Computed values

formula	symmetry	method	volume [Å³/atom]	experiment
monoclinic Ag2Ga2S3Te	C2	AM05	23.1	-
B2 MgAg	Pm-3m	r2SCAN	18.0	volume = 16.85 Å³/atom (diffraction)